Calculated properties

Al5In3P8 (R3m, rhombohedral)
functional: GAM
calculated largest gap near E_F: 1.795 eV
calculated energy of the lowest unoccupied state relative to the highest occupied state: 1.795 eV

Au4In7Bi (P-43m), Zn substituting for In (site 1 of 3), 1 in 14
functional: PBEsol+SOC
ΔE_sub: 0.3 eV

Ti2NbSiC4 (P3m1, trigonal)
functional: DFT-PBEsol
compression modulus: 186 GPa

Mo3Mg2O8 (P63mc, hexagonal), In_Mg (6-fold site), on 1 of 4 sublattice sites
functional: hybrid DFT (HSE06)
remark: doubtful: it includes the strain energy of another functional's geometry
ΔE_sub: 3.4 eV

SnPdAuAg (F-43m, cubic), (110)-oriented surface, thickness t = 9.2 Å
functional: HISS
work function: 4.5 eV

Mo2SSe2Te, P_Se (site 2 of 2) in a sheet, on 1 of 12 sublattice sites
functional: PET-OMat-S (machine-learned potential)
ΔE_sub: 1.0 eV

CoScCs2Br6 (P-3m1, trigonal)
functional: DFT-PBEsol
maximum site-projected spin moment: 1.846 Bohr magnetons

Ti2InGa (P4/mmm), (110) surface, 4.1 Å film
functional: hybrid DFT (HSE06)
calculated band gap: 0.0 eV

TaNaOCl4 (C2/m, monoclinic)
functional: MVS
calculated lowest direct bandgap: 3.692 eV

Cu3Na3P2Se7S (P1, triclinic)
functional: DFT (r2SCAN)
volume per atom: 23 Å^3/atom

PtCo7La2Si2 (C2/m, monoclinic)
functional: DFT-PBEsol
E_f: -0.4 eV/atom

Al2AsSb (Pmc21, orthorhombic)
functional: optB88-vdW
average electron effective mass: 0.11 m_0

AlMn2Cr (P4/mmm, tetragonal)
functional: MACE-MPA-0 (machine-learned potential)
polycrystalline shear modulus in the Voigt-Reuss-Hill approximation: 98.87 GPa
modulus of elasticity (Hill average): 238.4 GPa
C11: 247.6 GPa
C12: 87.97 GPa
C13: 77.30 GPa
C33: 235.4 GPa

Co2LaBP (I4mm, tetragonal), Y_La, on 1 of 5 sublattice sites
functional: DFT (LDA)
average DOS within approximately ±0.4 eV of the Fermi level: 0.613 states/eV per atom

stannite Cu2HgSiTe4 (I-42m), (100) surface, 12.2 Å film
functional: DFT (r2SCAN)
remark: doubtful: it includes the strain energy of another functional's geometry
surface energy per unit area: 0.5 J m-2

NiPt2Ta (F222, orthorhombic)
functional: HISS
average DOS within approximately ±0.4 eV of the Fermi level: 0.263 states/eV per atom

Cu2Ni3Co (P3m1, trigonal)
functional: r²SCAN+rVV10
net spin moment: 0.6 Bohr magnetons per atom

Al2MnGe (Cmcm, orthorhombic), (001)-oriented surface, thickness t = 3.9 Å
functional: DFT (LDA)
work function: 3.8 eV

Ge7Si5C2 (R3m, rhombohedral)
functional: DFT-PBEsol
average DOS within approximately ±0.4 eV of the Fermi level: 0.121 states/eV per atom

Sc2SbS (R3m, rhombohedral), (11-20)-oriented surface, thickness t = 9.3 Å
functional: mBEEF
work function: 4.0 eV

In2Ga2AlAs5 (I-4m2), (100) surface, 4.1 Å film
functional: hybrid DFT (HSE06)
calculated band gap: 2.0 eV

In2Ag3Sb2 (P-1, triclinic)
functional: SevenNet-l3i5 (machine-learned potential)
remark: doubtful: the cells may differ in a second way, such as a distortion that only some of them made, so their differences needn't come from the stated change
volume per atom: 25 Å^3/atom

ZrNb2Mo (P4/mmm), (110) surface, 4.6 Å film
functional: DFT (LDA)
average DOS within approximately ±0.2 eV of the Fermi level: 1.436 states/eV per atom

Y2CaTe3 (P-3m1, trigonal), I_Te (next to 3 Ca and 3 Y), on 1 of 27 sublattice sites
functional: DFT-PBEsol
average DOS within approximately ±0.4 eV of the Fermi level: 0.411 states/eV per atom

Rh3CeB2 (P6/mmm, hexagonal), V_Ce⁰, 36-site supercell, all Δμ = 0 relative to the elemental phases
functional: OFR2
remark: doubtful: it includes the strain energy of another functional's geometry
formation energy: 3.2 eV

ScYAsTe (Cm, monoclinic)
functional: MACE-MPA-0 (machine-learned potential)
compression modulus: 67 GPa

HfTiNi2Cu2Ga2 (P-4m2), neutral Hf-on-Cu antisite, 32-atom cell
functional: r²SCAN+rVV10+SOC
average DOS within approximately ±0.4 eV of the Fermi level: 0.415 states/eV per atom

Cu3K2Ge5O14 (P-1, triclinic), V_O⁰ (site 1 of 7), 48-site supercell, all Δμ = 0 relative to the elemental phases
functional: SevenNet-l3i5 (machine-learned potential)
formation energy: 2.4 eV

pentatitanium trisilicide (P63/mcm, hexagonal), Pb_Ti (8-fold site), on 1 of 30 sublattice sites
functional: PET-MAD-S 1.6 (machine-learned potential)
ΔE_sub: 4.0 eV

Ge4SSe3 (P21/m, monoclinic), S_Se⁰ (site 2 of 3), cell size N_atoms = 32
functional: r²SCAN+rVV10
calculated largest gap near E_F: 1.133 eV
calculated energy of the lowest unoccupied state relative to the highest occupied state: 1.133 eV
measured: GeS0.25Se0.75 (alloy, Pnma): band gap = 1.27 eV (nanostructure, diffuse reflectance)

Al11Ti5 (P4mm, tetragonal), Ti_Al⁰ (site 1 of 7), 32-site supercell, μ_Ti at the Ti-rich limit
functional: TM
remark: doubtful: it includes the strain energy of another functional's geometry
formation energy: -0.2 eV

ScOCl (Pmmn), sheet, 2 layers
functional: HSE06+D3
mean nearest-neighbor separation: 2.219 angstrom
vertical distance between the top and bottom atoms: 13.91 angstrom
mean interlayer spacing ⟨d⟩: 8.394 angstrom